First-principles data

MACE-MPA-0 (machine-learned potential) run on BaPt2 in Fd-3m finished: atomic volume = 22.1 Å³ per atom
DFT-PBEsol run on trigonal ordered Si0.125Ge0.875 in P3m1 finished: atomic volume = 22.5 Å³ per atom
PET-OMat-S+D3(BJ) (machine-learned potential) run on MgTe in Fm-3m finished: atomic volume = 25.4 Å³ per atom [expt.: MgTe (P63mc): volume = 33.00 Å³/atom (diffraction)]
r2SCAN+D3(BJ) run on δ-gallium monoselenide in P63mc, uniaxial [11-20] strain of +0.5% finished: atomic volume = 24.5 Å³ per atom [expt.: unstrained GaSe (P63mc): volume = 24.41 Å³/atom (diffraction)]
PBE+U run on Ho2MnNiO6 in P21/c finished: atomic volume = 11.1 Å³ per atom
PET-OMAD-S (machine-learned potential) run on trigonal HfV5CN5 in P3m1 finished: atomic volume = 9.0 Å³ per atom
DFT-PBEsol run on tetragonal AgAuMg6 in I4/mmm finished: atomic volume = 19.1 Å³ per atom
DFT-PBEsol run on rhombohedral Cu4Co in R-3m finished: atomic volume = 11.1 Å³ per atom
PBE+D3(BJ) run on monoclinic ordered WS0.75Se1.25 in Cm, ordered Cm structure with 45% unlike-atom pairs finished: atomic volume = 19.0 Å³ per atom
SevenNet-0 (machine-learned potential) run on orthorhombic CdHg2STe2 in Imm2 finished: atomic volume = 33.2 Å³ per atom
DFT-PBE run on trigonal ordered MgSe0.25Te0.75 in P3m1 finished: atomic volume = 32.5 Å³ per atom
PET-OMat-S (machine-learned potential) run on tetragonal Al8Fe4Th in I4/mmm finished: atomic volume = 15.0 Å³ per atom
DFT (LDA) run on Hf3ZrSe8 in C2/m finished: atomic volume = 23.7 Å³ per atom
PET-OMat-S (machine-learned potential) run on trigonal ordered W0.5Mo0.5N in P-3m1 finished: atomic volume = 10.1 Å³ per atom
DFT (LDA) run on monoclinic SnCdO2 in P21/m finished: atomic volume = 16.4 Å³ per atom
MACE-MPA-0 (machine-learned potential) run on Pb2FeH6 in Fm-3m finished: atomic volume = 10.9 Å³ per atom
vdW-DF-cx run on tetragonal titanium(IV) oxide (TiO2) in P42/nmc finished: atomic volume = 9.7 Å³ per atom [expt.: TiO2 (P42/mnm): volume = 10.41 Å³/atom (diffraction)]
MACE-MPA-0 (machine-learned potential) run on InLiMoO4 in Cm finished: atomic volume = 19.6 Å³ per atom
DFT-PBEsol run on hexagonal Au2La in P6/mmm finished: atomic volume = 23.3 Å³ per atom
PET-OMAD-S (machine-learned potential) run on trigonal TaZr5C4 in P3m1, under 4.5 GPa pressure finished: atomic volume = 14.7 Å³ per atom
DFT-PBEsol run on CaYGaO4 in I4mm finished: atomic volume = 11.8 Å³ per atom
DFT-PBEsol run on tetragonal TiZnCdSe4 in I-4, +3% (001) biaxial strain finished: atomic volume = 25.7 Å³ per atom
MACE-MPA-0 (machine-learned potential) run on rhombohedral Al2ScYO6 in R3 finished: atomic volume = 10.9 Å³ per atom
DFT (r2SCAN) run on HgBi2O6 in P42/mnm finished: atomic volume = 14.4 Å³ per atom